Os2 Sc1 Ta1 [P4/mmm]
functional: r²SCAN
E_f: -0.59 eV atom⁻¹

Co1 Cs3 O4 [C2/m]
functional: r²SCAN+U
remark: the magnetic order is undecided
maximum atomic magnetic moment μ_max: 2.83 μ_B
saturation magnetic polarisation J_s: 0.30 T
lowest energy among non-FM spin configurations, referenced to FM: 1 meV per magnetic atom

zirconium triselenide [P21/m]
functional: GGA-PBE
total magnetic moment per atom: 0.00 μB per atom

Cl6 Fe1 Mn2 [P42/mnm], transition: Néel
functional: r²SCAN+U+rVV10 fit to orders
mean-field Néel temperature T_N from energy mapping: 142 K
Weiss constant from a fit to ordered spin states: -142 K
magnon bandwidth from energy mapping: 19 meV
magnon velocity from energy mapping: 6.6 km s⁻¹

Co2 Si3 [P-4c2]
functional: DFT-LDA
volumetric mass density: 5.80 g cm⁻³
DOS at the Fermi level: 0.77 per eV per atom

Fe1 O6 Pt1 Sr2 [R-3]
functional: r²SCAN
total magnetic moment per atom: 0.00 μB per atom

Pt1 Tb1 Zn1 [Pnma]
functional: GGA-PBE
shear modulus: 28.4 GPa
Young's modulus: 78 GPa

Cr3 La2 O9 [C2/m]
functional: r²SCAN
maximum atomic magnetic moment μ_max: 1.64 μ_B
saturation magnetic polarisation J_s: 0.00 T
absolute spin polarisation at the Fermi level: 0.0 %

Ag5(HF2)2F8 [C2/m]
functional: r²SCAN
cell volume per atom: 12.9 Å3/atom

F6 Hg1 Tl2 Zn1 [R-3]
functional: an optimally tuned hybrid with spin-orbit coupling
calculated bandgap: 6.61 eV

Cl9 Mo2 Rb3 [R3m]
functional: r²SCAN+U+rVV10
total magnetic moment per atom: 0.00 μB per atom

Pt1 Sn1 Sr1 [Pnma]
functional: GGA-PBE
cell volume per atom: 24.9 Å3/atom
lab value: volume = 23.97 Å³/atom (diffraction)

La1 Ni3 P2 [P6/mmm]
functional: r²SCAN
volumetric mass density: 7.20 g cm⁻³
signed distance to the hull of all other phases (positive above): 242 meV/atom
cohesive energy E_c: 4.84 eV atom⁻¹
DOS at the Fermi level: 0.60 per eV per atom

Gd1 Pt2 Sc1 [Pnma]
functional: r²SCAN
total magnetic moment per atom: 1.81 μB per atom

Hg1 Te1 Tl2 [I4/mcm], nonmagnetic calculation
functional: r²SCAN
volumetric mass density: 9.21 g cm⁻³
cohesive energy E_c: 1.94 eV atom⁻¹
DOS at the Fermi level: 0.032 per eV per atom

sodium manganese trifluoride [P1]
functional: HSE
cell volume per atom: 13.5 Å3/atom
lab value: NaMnF3 (Pnma): volume = 12.76 Å³/atom (diffraction)